According to DFT (PBEsol), a PdSeTe(11-20) slab [P3m1] (film thickness 3.9 Å) has an IP of 4.26 eV.
Experimentally, ScAlO3 (Pnma) has a volume of 9.30 Å³/atom (293 K, diffraction). According to PW91, ScAlO3 [R3c] has a volume per atom of 10.0 Å3/atom.
According to TPSS, Al<sub>2</sub>Ni [I4/mmm] has a density of states N(E) averaged over approximately E<sub>F</sub> ± 0.4 eV of 0.282 states/eV per atom.
Experiment gives GeO2 (rutile, P42/mnm) an optical gap of 5.35 eV (direct-allowed transition). At the revPBE level, cristobalite-type GeO<sub>2</sub> [P4<sub>1</sub>2<sub>1</sub>2] shows a computed smallest direct gap of 3.332 eV.
According to DFT-LDA, a (001) thin film of MoSi<sub>2</sub> (~8 Å thick, outermost Si replaced by Al) has a mean nearest-neighbour distance of 2.571 Å, a distance between the outermost atomic planes of 6.508 Å and a distance from a substituent to the closest unsubstituted atom of the slab of 2.587 Å.
According to PBE+D3(BJ), N substituting for S (site 6 of 6) in Sn2S3Se [P3m1] (1 in 18) has a computed energy separation between the highest filled and lowest empty states of 0.000 eV.
At the DFT-LDA level, Ca2MoWO8 [I-4] shows a modulus of rigidity (Hill average) of 32.73 GPa, a VRH Young's modulus of 88.06 GPa, an ω<sub>max</sub>(Γ) of the simulation cell of 915.1 cm^-1, a formation energy referenced to the I41/a phases of CaWO<sub>4</sub> and CaMoO<sub>4</sub> of 0.161 meV atom⁻¹, a Poisson's ratio from the Hill-averaged bulk and shear moduli of 0.345 and a polycrystalline longitudinal sound velocity of 4.997 km/s.
According to PBE+D2, As<sub>3</sub>Mg<sub>6</sub>Sb [Cm] has a computed largest E<sub>g</sub> near the Fermi energy of 0.715 eV and a computed energy separation between the highest filled and lowest empty states of 0.715 eV.
In the lab, O2Zr (phase not stated) shows a band gap of 5.8 eV (indirect). At the HSE06@PBE level, ferroelectric orthorhombic O<sub>2</sub>Zr shows a computed band gap of 5.90 eV.
At the rSCAN level, a neutral Al vacancy (next to 2 Al, 2 Ga and 8 Ti) in Ti4GaAl3 [Cmmm] (32-atom cell) shows a density of states N(E) averaged over approximately E<sub>F</sub> ± 0.4 eV of 0.793 states/eV per atom.
At the DFT (r2SCAN) level, LiSr3AsO6 [R-3c] (remark: doubtful: it includes the strain energy of another functional's geometry) shows a formation energy of -2.60 eV per atom.
At the rev-vdW-DF2 level, the v<sub>Nb</sub><sup>0</sup> defect in MoNb [Cmmm] (32-atom supercell) shows a density of states N(E) averaged over approximately E<sub>F</sub> ± 0.4 eV of 0.766 states/eV per atom.
According to DFT (PBEsol), a sheet of VSnSe2S2 has a net spin moment of 0.10 μB/atom.
According to DFT (PBE), a LiMgPdSn-type CoFeRuSi(110) slab (film thickness 8.0 Å) has a density of states N(E) averaged over approximately E<sub>F</sub> ± 0.2 eV of 0.654 states/eV per atom, a spin polarization near E<sub>F</sub> of -4.75 % and a maximum site-projected spin moment of 2.830 μ_B.
At the DFT (PBEsol) level, rubidium incorporated on the potassium sublattice in tetragonal ordered K0.4Na0.6Br [I4/mmm] (1 out of 10) shows a ΔE<sub>sub</sub> of 0.13 eV.
At the r2SCAN+D3(BJ)-ATM level, a vacancy-ordered double perovskite Br<sub>6</sub>Cs<sub>2</sub>Pt(110) slab (film thickness 7.5 Å) shows a CBM depth below vacuum of 4.79 eV.
At the DFT (PBEsol) level, a (11-20) film of Sb (about 11 Å thick, with As for the outermost Sb) shows a CBM depth below vacuum of 4.71 eV.
At the DFT-LDA level, As substituting for Se in Nb2S3Se [P3m1] (1 in 4) (remark: doubtful: it includes the strain energy of another functional's geometry) shows a ΔE<sub>sub</sub> of 1.45 eV.
At the SCAN level, a CaCl<sub>2</sub>(111) slab [Fm-3m] (film thickness 3.8 Å) shows a CBM depth below vacuum of 2.06 eV.
At the HSE06@PBE level, a Na<sub>2</sub>O<sub>4</sub>S-V(001) slab (film thickness 12.3 Å) shows a computed smallest direct gap of 6.647 eV.
According to DFT (PBE), Mg<sub>6</sub>SeTe<sub>5</sub> [P31m] has a formation energy of -0.94 eV per atom.
At the DFT (PBE) level, a monoclinic Ga<sub>2</sub>Se<sub>3</sub>(010) slab (film thickness 5.8 Å) shows an IP of 5.42 eV.
According to PBE+D4, a cuprite-type Ag<sub>2</sub>O(111) slab (film thickness 8.1 Å) has a CBM depth below vacuum of 4.58 eV.
According to DFT-LDA, S<sub>2</sub>Se<sub>2</sub>TaW [Cm] (remark: doubtful: it includes the strain energy of another functional's geometry) has a formation energy of -0.90 eV per atom.